We ran SevenNet-0 (machine-learned potential) on CaAg2GeS4 (I222, #23) (uniaxial strain ε = -0.75% along [100]) and found that its cell volume per atom is 22.3 Å3/atom.
We ran PET-OMAD-S (machine-learned potential) on Pt4AsP6N (P1, #1) and found that its cell volume per atom is 15.1 Å3/atom.
When Ti2GeC (R-3m) is calculated with PBEsol, the cell volume per atom is 13.1 Å3/atom.
When Ag2CdSe4 (I4_1/a, #88) (under 6 GPa) is calculated with r²SCAN+rVV10, the cell volume per atom is 20.6 Å3/atom.
When cuprous oxide (Pn-3m, #224) is calculated with MACE-MPA-0+D3(BJ) (machine-learned potential), the cell volume per atom is 12.8 Å3/atom. In the lab, it shows a volume of 12.97 Å³/atom (diffraction).
We ran r²SCAN+rVV10 on MgSbO2F (P2_1/m, #11) and found that its cell volume per atom is 13.0 Å3/atom.
When Y3Ru2In (P4/mmm, #123) ((110) biaxial strain, ε = -2%) is calculated with BEEF-vdW, the cell volume per atom is 21.9 Å3/atom.
When CdHg2Te3 (Cmc21) is calculated with r2SCAN, the cell volume per atom is 35.4 Å3/atom.